InGe2Te3 (Immm), +3% biaxial strain in the (001) plane, other dimensions held by HSE06 -> calculated energy gap 0.00 eV
Cl4 Os1 (Cmmm) by rev-vdW-DF2 -> lattice parameter a 7.949 Å, cell length b 8.110 Å, unit cell dimension c 3.593 Å, density 4.761 g/cm^3, average nearest-neighbor distance ⟨dNN⟩ 2.318 Å; vs measured: a = 7.929, b = 8.326, c = 3.56 Å (experimental cell quoted from Inorg. Chem. 16, on the paper's own axes); Cl4 Os1 (cubic, P4332): density 4.38 g/cm³
Co3 Nb2 Ti4 (P-3m1) by SevenNet-l3i5 (machine-learned potential) -> min. optical phonon freq. at Γ (imag. as negative) 50.83 cm-1
Mg6Si2NF (Fm-3m) by BLYP -> formation energy from the elements -0.73 eV/atom
In2 O4 Sr1 (Ama2), biaxial ε∥ = +0.75%, (001) plane by r²SCAN -> longest In bond length in the first coordination shell 2.077 Å, lattice strain Δd/d0 of the (001) planes -0.404 %
Co4 Ge1 Mn2 Si1 (P4/mmm) by r²SCAN -> total magnetic moment per atom 1.25 μB/atom
Bi2 S4 Sr1 (Cmcm) by r²SCAN -> formation energy from the elements -1.01 eV/atom
Bi1 Lu1 Zr1 (P4/nmm) by PBEsol+U -> average DOS within approximately ±0.2 eV of the Fermi level 0.836 states/eV per atom